First-principles data

PET-MAD-S 1.6 (machine-learned potential) gives MgN4Si2Zn [Pc, #7] a volume of 10.4 Å³/atom.
DFT-PBE gives rocksalt scandium monophosphide [Fm-3m, #225] (pressure: 12 GPa) a volume of 17.0 Å³/atom. In experiments on ScP (Fm-3m) at ambient pressure, the volume is 18.74 Å³/atom (diffraction).
PBE+D3(BJ) gives SnZnO2 (tin zinc oxide) [P4mm, #99] a volume of 16.8 Å³/atom.
MACE-MPA-0 (machine-learned potential) predicts that Sr2ScNbO6 (strontium scandium niobium oxide) [Amm2, #38] has a volume of 14.0 Å³/atom.
DFT-PBEsol predicts that the Ag-Al compound AgAl4 [P-6m2, #187] has a volume of 16.3 Å³/atom.
DFT-r2SCAN predicts that Ti2VCu3 [P3m1] (at 8 GPa) has a volume of 12.8 Å³/atom.
DFT-PBEsol gives CsRbCa2I6 [P4/mmm] a volume of 45.0 Å³/atom.
PET-OMAD-S (machine-learned potential) gives ordered InP0.5Sb0.5 [R3m, #160] (+0.8% isotropic strain within the (11-20) plane) a volume of 30.1 Å³/atom.
DFT-PBEsol predicts that CdZnW2O8 (cadmium zinc tungsten oxide) [P2, #3] has a volume of 11.8 Å³/atom.
DFT-PBEsol predicts that the La-Mn-Al compound LaMn4Al8 [I4/mmm, #139] has a volume of 15.5 Å³/atom.
DFT (LDA) gives InNaO (indium sodium oxide) [P4/mmm, #123] a volume of 15.8 Å³/atom.
PET-MAD-S 1.6 (machine-learned potential) predicts that As2GaIn2P [Imm2, #44] has a volume of 25.6 Å³/atom.
PBE+D3(BJ) gives Ga2In2Se3Te [P3m1, #156] a volume of 28.3 Å³/atom.
PET-OMAD-S (machine-learned potential) gives Hf2ZrMoN4 (hafnium zirconium molybdenum nitride) [P3m1, #156] a volume of 11.4 Å³/atom.
PET-OMat-S (machine-learned potential) gives the Ag-Al compound Ag3Al5 [Amm2, #38] a volume of 16.9 Å³/atom.
MACE-MPA-0 (machine-learned potential) predicts that wurtzite gallium monoarsenide [P6_3mc, #186] has a volume of 23.7 Å³/atom. As measured, GaAs (F-43m) has a volume of 22.59 Å³/atom (diffraction).
DFT-PBE predicts that the Ni-Fe compound NiFe [R-3m, #166] has a volume of 11.4 Å³/atom. Measurements on NiFe (P4/mmm) find a volume of 11.49 Å³/atom (diffraction).
DFT (LDA) predicts that PbTiO4 [Cmmm] (+2.4% biaxial strain in the (001) plane) has a volume of 12.3 Å³/atom.
GFN1-xTB (tight binding) predicts that ordered Si0.5Ge0.5 [R-3m, #166] (ε_[11-20] = +2%, uniaxial) has a volume of 23.4 Å³/atom.
DFT (LDA) predicts that PbAl2TiO6 (lead aluminum titanium oxide) [P-3m1, #164] has a volume of 10.8 Å³/atom.
DFT-PBEsol gives Fe3Ge [Pm-3m] a volume of 11.6 Å³/atom. In the lab, Fe3Ge (P63/mmc) shows a volume of 12.21 Å³/atom (diffraction).
MEAM (force field) predicts that the Mn-Fe compound MnFe3 [Pm-3m, #221] has a volume of 11.9 Å³/atom.
DFT-r2SCAN predicts that Nb4AlC3 [P63/mmc] has a volume of 13.0 Å³/atom.
PET-OMat-S (machine-learned potential) gives CsTlTiF6 [P3m1] (-2% uniaxial strain along [11-20]) a volume of 19.9 Å³/atom.